{"compound": "La4P3Se", "space_group": "I4/mmm", "method": "GAM", "volume per atom [Å³ per atom]": 29}
{"compound": "MgRh2NiC", "space_group": "P4/mmm", "system": "ε_biax = -1.6% in the (110) plane", "method": "HISS", "volume per atom [Å³ per atom]": 12}
{"compound": "beta-NiMn", "lab value": "volume 13.23 Å³/atom (diffraction)", "method": "HISS", "volume per atom [Å³ per atom]": 13}
{"compound": "η-AuSn4", "space_group": "Ccce", "system": "-0.8% uniaxial strain along [100]", "lab value": "unstrained AuSn4 (Aea2): volume 24.84 Å³/atom (diffraction)", "method": "GGA-PBEsol", "volume per atom [Å³ per atom]": 25}